| formula | symmetry | system | expt. | method | remark | result |
|---|---|---|---|---|---|---|
| Au2InLaO4 | P-3m1, No. 164 | - | - | r2SCAN+D3(BJ)-ATM | - | volume per atom 17 Å³/atom |
| OTi | P-62m, No. 189 | biaxially strained by +4.5% in the (0001) plane | - | PBEsol+DMFT | - | maximum PM-phase persistent d-shell moment 0.076 μ_B; highest instantaneous on-site magnetic moment of the d electrons 1.479 μ_B; quasiparticle mass enhancement factor m*/m_b 1.248 |
| Al5Ru | P-3m1, No. 164 | - | - | PET-OMat-S (machine-learned potential) | - | formation energy from the elements -0.1 eV atom⁻¹ |
| CdIn2Se4 | P-42m | - | smallest direct gap = 1.64 eV (α, optical absorption) | DD-r2SCANH | - | computed direct band gap 2.101 eV |
| Li2CdSnS3Se | Cm | - | - | r2SCAN | - | formation energy from the elements -1.0 eV atom⁻¹ |
| trigonal BaSi2 | - | - | volume = 25.20 Å³/atom (diffraction) | r2SCAN+SOC | - | volume per atom 26 Å³/atom |
| O3RaTi | Pm-3m, No. 221 | - | - | PET-MAD-S 1.6 (machine-learned potential) | - | volume per atom 13 Å³/atom |
| Ca5As7P | Cm | - | - | rev-vdW-DF2 | - | computed band gap E_g 0.7 eV |
| 1T-HfS2 | P-3m1, No. 164 | at 4 GPa | - | MN12-SX | - | computed direct band gap 2.647 eV |
| Au2MgSc | P4/mmm, No. 123 | - | - | r2SCAN | - | density 10.37 g/cm³; average distance from each atom to its closest neighbor 2.887 Å; a-axis length 3.316 Å; lattice parameter c 6.746 Å; d_min(Au–any atom) 2.885 Å |
| rutile IrO2 | - | uniaxially strained by -2% along [100] | unstrained IrO2 (rutile, P42/mnm): highest zone-centre phonon = 752 cm⁻¹ (Raman scattering) | PET-OMAD-S (machine-learned potential) | without LO-TO splitting | top zone-centre optical mode 774 cm-1 |
| Cu4LiTi | F-43m, No. 216 | - | - | r2SCAN | - | lowest zone-center optical phonon frequency (negative if imaginary) 91.63 cm-1 |
| KLi2P | Pmmn, No. 59 | - | - | PBEsol | - | density 1.643 g/cm³; average distance from each atom to its closest neighbor 2.711 Å; a-axis length 4.300 Å; b lattice parameter 6.434 Å; lattice parameter c 6.133 Å; average P-site bond length (6 nearest neighbors) 2.519 Å |
| GaGd3O6 | Cm, No. 8 | - | - | HSE06 | doubtful | harmonic mean of the directional hole effective masses 1.209 m_0 |
| CuNi4Rh3 | P4/mmm, No. 123 | - | - | BLYP | doubtful: it includes the strain energy of another functional's geometry | formation energy from the elements 0.1 eV atom⁻¹ |
| Ge3Lu4O14Si | R-3m, No. 166 | - | - | WC | doubtful: it includes the strain energy of another functional's geometry | formation energy from the elements -2.9 eV atom⁻¹ |
| TaWZr8 | P-1, No. 2 | - | - | PET-OMat-S (machine-learned potential) | - | G_Hill 22.22 GPa; E_VRH 61.45 GPa; highest phonon frequency at q = 0 for the cell used in the calculation 167.8 cm-1; Hill-averaged Poisson ratio 0.383; aggregate compressional wave velocity V_P 3.752 km s⁻¹; transverse sound velocity v_t of the polycrystalline aggregate 1.635 km s⁻¹ |
| Bi4S3Sb2 | P-3m1, No. 164 | - | - | TM | - | m_e* 0.11 m_0 |
| Ru2SiZr | Fm-3m, No. 225 | - | - | LDA | - | volume per atom 14 Å³/atom |
| IrN2 | P21/c | +0.75% uniaxial strain along [100] | - | r2SCAN | - | total energy per atom referenced to zero strain 1.163 meV/atom; σ_uniaxial (tensile > 0) 5.396 GPa |
| N2OTi2 | C2/m, No. 12 | - | - | SevenNet-l3i5 (machine-learned potential) | - | formation energy from the elements -1.9 eV atom⁻¹ |
| GaPd2Pt | Fmmm, No. 69 | - | - | PBEsol | - | DOS within ~0.4 eV of E_F 0.592 states/eV per atom; G_Hill 51.03 GPa; E_VRH 141.2 GPa; highest phonon frequency at q = 0 for the cell used in the calculation 251.8 cm-1; Hill-averaged Poisson ratio 0.383; aggregate compressional wave velocity V_P 4.446 km s⁻¹ |
| L12 Fe3Pt | Pm-3m | - | volume = 12.97 Å³/atom (diffraction) | PBEsol | - | volume per atom 12 Å³/atom |
| AlC2PZr4 | P-6m2, No. 187 | - | - | PBEsol | - | formation energy from the elements -0.9 eV atom⁻¹ |